## intermetallic AgCuAl (#156), -2.4% axial strain in the [0001] direction
GGA-PBEsol results
lattice constant a: 2.832 Å
lattice constant c: 6.255 Å
density: 7.584 g/cm³
mean distance to the nearest neighbour: 2.575 Å
shortest distance from Al to its first shell of neighbours: 2.516 Å
longest distance from Al to its first shell of neighbours: 2.832 Å

## Al2NP (#156)
GGA-PBEsol results
lattice constant a: 3.457 Å
lattice constant c: 5.775 Å
density: 2.749 g/cm³
mean distance to the nearest neighbour: 2.025 Å
shortest distance from N to its first shell of neighbours: 1.898 Å
longest distance from N to its first shell of neighbours: 2.051 Å

## Gd3Ni6Pb2 (Im-3m)
PBE+U results
lattice constant a: 9.290 Å

## Y2In3BN6 (Cm)
GGA-PBE results
lattice constant a: 12.30 Å
lattice constant b: 3.704 Å
lattice constant c: 7.904 Å
density: 5.732 g/cm³
mean distance to the nearest neighbour: 1.999 Å
β of the conventional cell: 96.80 °

## Rb2CuNi3F12 (rubidium copper nickel fluoride) (#166)
PBE+U results
lattice constant a: 7.179 Å
lattice constant c: 18.04 Å

## intermetallic Li2Ca (#227)
GGA-PBEsol results
lattice constant a: 8.672 Å
density: 1.099 g/cm³
mean distance to the nearest neighbour: 3.243 Å
experiment: a = 8.856 Å (diffraction)

## Pb5SnS4Se2 (P1)
GGA-PBEsol results
lattice constant a: 4.201 Å
lattice constant b: 8.403 Å
lattice constant c: 9.394 Å
density: 7.605 g/cm³
mean distance to the nearest neighbour: 2.915 Å

## half-Heusler NiLuSb (#216)
GGA-PBEsol results
lattice constant a: 6.174 Å
density: 10.03 g/cm³
mean distance to the nearest neighbour: 2.674 Å
experiment: a = 6.226 Å (295 K, powder X-ray diffraction)

## Sn2Si4C3Ge3 (#156), +1.6% axial strain in the [1-100] direction
rev-vdW-DF2 results
lattice constant a: 3.421 Å
lattice constant c: 21.15 Å
density: 4.723 g/cm³
mean distance to the nearest neighbour: 2.134 Å
shortest distance from Sn to its first shell of neighbours: 2.104 Å
longest distance from Sn to its first shell of neighbours: 2.283 Å

## Cs2CuScCl6 (cesium copper scandium chloride) (#164)
GGA-PBEsol results
lattice constant a: 7.217 Å
lattice constant c: 5.946 Å
density: 3.634 g/cm³
mean distance to the nearest neighbour: 2.707 Å
shortest distance from Sc to its first shell of neighbours: 2.477 Å
longest distance from Sc to its first shell of neighbours: 2.477 Å

## ordered Mg0.5Cd0.25Zn0.25Se (#123), biaxially strained by -2.25% in the (110) plane
r²SCAN results
lattice constant a: 5.486 Å
lattice constant c: 5.386 Å
density: 5.560 g/cm³
mean distance to the nearest neighbour: 2.693 Å
shortest distance from Se to its first shell of neighbours: 2.693 Å
longest distance from Se to its first shell of neighbours: 2.743 Å

## Zr2HfS5Se (#156)
PBE+D3(BJ) results
lattice constant a: 3.638 Å
lattice constant c: 17.34 Å
density: 5.014 g/cm³
mean distance to the nearest neighbour: 2.563 Å

## ordered AlTe0.5Se0.375S0.125 (#156)
r2SCAN+D3(BJ) results
lattice constant a: 3.890 Å
lattice constant c: 33.57 Å
density: 3.756 g/cm³
mean distance to the nearest neighbour: 2.529 Å
shortest distance from Te to its first shell of neighbours: 2.621 Å
longest distance from Te to its first shell of neighbours: 2.622 Å

## Sm2Cr17C3 (R-3m)
GGA-PBE results
lattice constant a: 8.767 Å
lattice constant c: 12.60 Å

## GdPtHgMg (F-43m), at 1.5 GPa
GGA-PBE results
lattice constant a: 6.958 Å
density: 11.38 g/cm³
mean distance to the nearest neighbour: 3.013 Å
shortest distance from Gd to its first shell of neighbours: 3.013 Å
longest distance from Gd to its first shell of neighbours: 3.013 Å
change in volume: -1.774 %

## CuCl2 (copper chloride), 2D sheet
GGA-PBE results
remark: doubtful
lattice constant a: 3.284 Å
lattice constant b: 7.662 Å

## ordered WS1.5Se0.5, 2D sheet
DFT-LDA results
lattice constant a: 3.152 Å
lattice constant b: 5.454 Å
mean distance to the nearest neighbour: 2.401 Å
height between the outermost atoms: 3.271 Å
shortest distance from S to its first shell of neighbours: 2.376 Å
longest distance from S to its first shell of neighbours: 2.389 Å

## La3NbO7 (Cmcm)
GGA-PBE results
lattice constant a: 11.19 Å
lattice constant b: 7.626 Å
lattice constant c: 7.825 Å
density: 6.183 g/cm³
mean distance to the nearest neighbour: 2.168 Å
experiment: a = 11.176, b = 7.639, c = 7.761 Å (polycrystal, X-ray diffraction, on the paper's own axes)

## BN, 2D sheet
DFT-LDA results
lattice constant a: 2.491 Å
mean distance to the nearest neighbour: 1.438 Å
height between the outermost atoms: 0.000 Å

## Ga5AlAs6 (Cm), -0.5% biaxial strain in the (001) plane
r²SCAN results
lattice constant a: 14.80 Å
lattice constant b: 3.978 Å
lattice constant c: 9.584 Å
density: 5.047 g/cm³
mean distance to the nearest neighbour: 2.445 Å
shortest distance from Ga to its first shell of neighbours: 2.443 Å

## WCrSi4 (tungsten chromium silicide) (#65)
DFT-LDA results
lattice constant a: 4.429 Å
lattice constant b: 7.641 Å
lattice constant c: 4.419 Å
density: 7.732 g/cm³
mean distance to the nearest neighbour: 2.520 Å
shortest distance from Si to its first shell of neighbours: 2.478 Å

## SnGe5 (tin germanide) (#156), at 6 GPa
GGA-PBE results
lattice constant a: 4.060 Å
lattice constant c: 9.972 Å
density: 5.621 g/cm³
mean distance to the nearest neighbour: 2.453 Å
shortest distance from Ge to its first shell of neighbours: 2.421 Å
longest distance from Ge to its first shell of neighbours: 2.600 Å

## MgGeN2 (#156)
r²SCAN results
lattice constant a: 3.209 Å
lattice constant c: 5.353 Å
density: 4.347 g/cm³
mean distance to the nearest neighbour: 1.873 Å
shortest distance from Mg to its first shell of neighbours: 1.984 Å
longest distance from Mg to its first shell of neighbours: 2.147 Å
experiment: MgGeN2 (Pna21): density = 4.41 g/cm³ (X-ray density, X-ray powder diffraction)

## HfGeTi2O8 (#25), biaxially strained by -2% in the (001) plane
r2SCAN+rVV10 results
lattice constant a: 3.034 Å
lattice constant b: 3.609 Å
density: 6.066 g/cm³
mean distance to the nearest neighbour: 1.870 Å
shortest distance from Ti to its first shell of neighbours: 1.815 Å
longest distance from Ti to its first shell of neighbours: 1.929 Å